Calculated properties

ordered Y2Mg0.5Zn0.5S4 (space group No. 216), uniaxially strained by +1.5% along [111] | GGA-PBEsol | average volume per atom 24 A^3/atom
Pd3Fe (space group No. 59) | MEAM (force field) | Debye temperature from elastic constants 284.3 K
ordered Mg0.5Hg0.5WO4 (space group No. 3) | GGA-PBEsol | average of the 6 shortest interatomic distances from the Hg site 2.303 Å
CaCo2ZrO6 (space group P4/mmm) | SevenNet-0 (machine-learned potential) | average volume per atom 10 A^3/atom
AgCuNiSn (space group No. 216) | GGA-PBE | density of states within about 0.2 eV of the Fermi energy 0.417 states/eV per atom | average Fermi velocity 8.007 10⁵ m/s
TlVO2 (space group No. 19) | PBE+U | net magnetization 0.5 Bohr magnetons per atom
Hf3NbN4 (space group No. 166) | PET-OMat-S (machine-learned potential) | average volume per atom 11 A^3/atom
SnSi4CGe4 (space group No. 160) | GGA-PBEsol | average volume per atom 20 A^3/atom
cubic perovskite NaGeI3 | r²SCAN | calculated minimum direct energy gap 0.379 eV
YSc3Al2N6 (space group Pmm2) | GGA-PBE | E_f -1.5 eV atom⁻¹
ordered HgS0.5Te0.5 (space group No. 160) | Stillinger-Weber (force field) | average volume per atom 29 A^3/atom
wurtzite AlAs (space group P63mc), -2.4% uniaxial strain along [11-20] | GW (G₀W₀@PBE) | calculated minimum direct energy gap 2.432 eV [experiment: unstrained AlAs (zincblende, F-43m): smallest direct gap = 3.14 eV (300 K, transmission)]
FePt2Ni (space group No. 123), uniaxially strained by +2% along [001] | LDA | net magnetization 1.1 Bohr magnetons per atom
IrPt2Ni5Si8 (space group No. 6), (001) in-plane biaxial strain of +1.2% | GGA-PBEsol | average volume per atom 13 A^3/atom
zinc-blende CdTe | revPBE+D3(BJ) | incompressibility 44 GPa [experiment: bulk modulus = 42.4 GPa]
TiAl2 (space group Cmmm), -1.2% uniaxial strain along [100] | GGA-PBE | d_max from Ti to its first coordination shell 2.999 Å | mean ε_trans 0.308 %
NaCl-type AlSb | GGA-PBEsol | average volume per atom 23 A^3/atom [experiment: AlSb (F-43m): volume = 28.86 Å³/atom (diffraction)]
YScIn2N4 (space group No. 8), +3% shear, axes [001] and [010] | GGA-PBEsol | calculated minimum direct energy gap 1.283 eV
ordered Si0.5Ge0.5 (space group No. 51) | PET-OMat-S (machine-learned potential) | average volume per atom 22 A^3/atom
Si, nanosheet | GGA-PBEsol | average in-plane Young's modulus of the sheet 70.22 N/m
YSc2AlN4 (space group No. 8) | r²SCAN | minimum distance from Al to its nearest neighbors 2.023 Å | d_max from Al to its first coordination shell 2.166 Å
GaAlN2 (space group P-6m2) | HSE06@PBE | calculated band gap 3.1 eV
RuFe (space group No. 221) | LDA (remark: doubtful: it includes the strain energy of another functional's geometry) | energy difference ΔE with respect to the Cmmm phase -112.6 meV atom⁻¹
Y2PF3 (space group No. 65) | r²SCAN (remark: without LO-TO splitting) | ω_max(Γ) 518 1/cm